rhombohedral TaNb6N7 (R-3m) | DFT-PBE | ΔHf: -0.94 eV per atom
PbCdS2 (P-6m2) | PET-OMAD-S (machine-learned potential) (remark: doubtful: it includes the strain energy of another functional's geometry) | ΔHf: -0.31 eV per atom
monoclinic MnGeS2 (C2/m) | DFT-PBE | ΔHf: -0.35 eV per atom
cubic K2CuMnF6 (Fm-3m) | LAK (remark: doubtful: it includes the strain energy of another functional's geometry) | ΔHf: -2.88 eV per atom
orthorhombic Sr2Ca2Bi2O (Imm2) | DFT-PBEsol | ΔHf: -1.54 eV per atom
hexagonal WReTe4 (P-6m2) | PET-OMAD-S (machine-learned potential) (remark: doubtful: it includes the strain energy of another functional's geometry) | ΔHf: 0.11 eV per atom
rhombohedral CrFeO3 (R-3) | RPBE (remark: doubtful: it includes the strain energy of another functional's geometry) | ΔHf: -1.61 eV per atom
tetragonal LaBiSc2O6 (I-42m) | SevenNet-l3i5 (machine-learned potential) | ΔHf: -2.86 eV per atom
CuAsCl4 (C2/m) | DFT (LDA) (remark: doubtful: it includes the strain energy of another functional's geometry) | ΔHf: -0.68 eV per atom
cubic RbKRhF6 (F-43m) | SevenNet-l3i5 (machine-learned potential) | ΔHf: -2.25 eV per atom
tetragonal V2WCrN2 (P4mm) | PET-OMat-S (machine-learned potential) | ΔHf: -0.67 eV per atom
Li2TaVO6 (R3) | RPBE (remark: doubtful: it includes the strain energy of another functional's geometry) | ΔHf: -2.30 eV per atom
LiAlSe2 (R-3m) | DFT (LDA) | ΔHf: -1.06 eV per atom
tetragonal Pt2NCl (P42) | r2SCAN+rVV10 (remark: doubtful: it includes the strain energy of another functional's geometry) | ΔHf: 0.36 eV per atom
monoclinic SnSe2O6 (P21/c) | SevenNet-l3i5 (machine-learned potential) | ΔHf: -1.04 eV per atom
cubic La6Co12PdZn4 (Im-3m) | DFT-PBE | ΔHf: -0.08 eV per atom
TiAl (Cmcm) | PET-OMat-S (machine-learned potential) | ΔHf: -0.36 eV per atom; vs experimental value: TiAl (P4/mmm): formation enthalpy -73 kJ/mol
MgCdS2 (I-42d) | DFT-PBEsol | ΔHf: -1.03 eV per atom
monoclinic CaCdBr4 (P2/m) | PBE+D3(BJ) | ΔHf: -1.67 eV per atom
rock salt magnesium telluride, initial structure: rock salt | DFT (LDA) | ΔHf: -0.87 eV per atom; vs experimental value: MgTe (wurtzite (B4), P63mc): formation enthalpy -208 kJ/mol (298 K)
hexagonal Li2SeO (P63mc) | DFT-PBE (remark: doubtful: it includes the strain energy of another functional's geometry) | ΔHf: -0.98 eV per atom
monoclinic Ag3Ni3Sn2 (Pm) | PET-OMat-S (machine-learned potential) | ΔHf: 0.02 eV per atom
orthorhombic Hf2CoNi3Si4 (C222) | SevenNet-l3i5 (machine-learned potential) | ΔHf: -0.77 eV per atom
trigonal SrCdAlSi2 (P3m1) | MACE-MPA-0 (machine-learned potential) | ΔHf: -0.16 eV per atom
monoclinic Zn2PbBi (Pm) | DFT (LDA) (remark: doubtful: it includes the strain energy of another functional's geometry) | ΔHf: 0.17 eV per atom
YSc2N3 (C2/m) | DFT-PBEsol (remark: doubtful: it includes the strain energy of another functional's geometry) | ΔHf: -1.97 eV per atom
rhombohedral Cs2TlGaBr3F3 (R3m) | DFT-PBE | ΔHf: -1.65 eV per atom
monoclinic RuV2NbO8 (C2/m) | DFT-PBE | ΔHf: -2.14 eV per atom
tetragonal NaTiO3 (P4mm) | DFT (r2SCAN) | ΔHf: -2.39 eV per atom
HfTa2Nb4N7 (Cm) | vdW-DF-C09 (remark: doubtful: it includes the strain energy of another functional's geometry) | ΔHf: -1.59 eV per atom
monoclinic SnPb3Se2Te2 (C2/m) | DFT-PBEsol | ΔHf: -0.41 eV per atom
orthorhombic HfMnSi (Pnma) | DFT-PBEsol | ΔHf: -0.74 eV per atom